Computed values

When Cu3 Mn1 Te4 (space group P-43m, no. 215) is calculated with AM05, the density of electronic states g(E) within roughly 0.4 eV on either side of the Fermi level is 0.555 states/eV per atom, the electron spin polarization in an energy window around E_F is 29.27 % and the largest atomic spin magnetic moment is 2.824 Bohr magnetons. When rock-salt PbTe (space group Fm-3m) is calculated with DFT (r2SCAN), the atomic volume is 35 Å³/atom. In experiments on it, the volume is 33.36 Å³/atom (120 K, diffraction). We ran PET-OMat-S (machine-learned potential) on Mn5Co (space group P-62m) (remark: without LO-TO splitting) and found that its highest optical phonon frequency at Γ is 296 cm-1. We ran DFT (PBEsol) on a neutral Na interstitial in Na2ThF6 (space group P-31m) (27-atom cell, from the pure elements) and found that its energy of formation is 1.5 eV. We ran hybrid DFT (HSE06) on Ga_Hg in Be1 Hg3 Te4 (space group P-43m, no. 215) (site fraction 1/12) (remark: doubtful: it includes the strain energy of another functional's geometry) and found that its substitution energy E_sub is 0.6 eV. We ran DFT (r2SCAN) on Li_Ag in Ag1 Cu5 Zn4 (space group P4/mmm, no. 123) (site fraction 1/4) (remark: doubtful: the k-mesh, or the interpolation on it, may be too coarse) and found that its lattice parameter along the a axis is 2.733 angstrom, its length of lattice vector c is 17.08 angstrom and its doped-site bond distance d_avg, averaged over the 14 nearest neighbours is 2.830 angstrom. We ran MACE-MPA-0 (machine-learned potential) on Co1 K2 Pd2 S4 (space group Fmmm, no. 69) and found that its Hill-averaged shear modulus G_H is 7.51 GPa, its Young's modulus (Voigt–Reuss–Hill average) is 19.77 GPa, its Poisson's ratio (Voigt–Reuss–Hill average) is 0.317, its polycrystalline longitudinal sound velocity is 2.780 km/s, its aggregate shear-wave velocity V_S is 1.440 km/s and its Debye characteristic temperature from elastic data is 165.6 K. We ran EV93 on C6 Nb2 Ta1 V3 (space group P-1, no. 2) and found that its density of electronic states g(E) within roughly 0.4 eV on either side of the Fermi level is 0.451 states/eV per atom. We ran DFT (PBEsol) on a neutral Na vacancy (site 3 of 3) in Na3PuO4 (space group Fmmm) (32-atom cell) and found that its mean outward relaxation of the nearest neighbours around the defect is 0.059 angstrom and its largest host-atom relaxation distance is 0.356 angstrom. We ran DFT (PBEsol) on Mg4CuSe5 (space group Immm) and found that its density of electronic states g(E) within roughly 0.4 eV on either side of the Fermi level is 0.333 states/eV per atom. We ran vdW-DF2 on InGa2Al3Sb6 (space group R3) (remark: doubtful: it includes the strain energy of another functional's geometry) and found that its heat of formation is -0.2 eV per atom. When the (110) facet of Pt1 Te4 Y5 (space group I4/mmm, no. 139) (11.9 Å thin film) is calculated with r2SCAN+D3(BJ), the work function is 3.1 eV. We ran hybrid DFT (HSE06) on Bi_Si in monoclinic Cu2SiS3 (space group Cc, no. 9) (site fraction 1/6) (remark: doubtful: it includes the strain energy of another functional's geometry) and found that its substitution energy E_sub is 2.6 eV. We ran optPBE-vdW on a sheet of SiTe (space group Cmc21) (3 layers) and found that its cleavage energy E_cl is 0.3 J m-2. We ran DFT (r2SCAN) on a neutral Ni vacancy in Rh3Ni2 (space group I4/mmm) (25-atom cell) (remark: doubtful: the cells may be in different spin or electronic states, so their differences needn't come from the stated change) and found that its density of electronic states g(E) within roughly 0.4 eV on either side of the Fermi level is 1.603 states/eV per atom. When neutral H_i in Hf3 S4 Te2 (space group P-3m1, no. 164) (36-atom supercell) is calculated with HISS, the density of electronic states g(E) within roughly 0.4 eV on either side of the Fermi level is 0.162 states/eV per atom.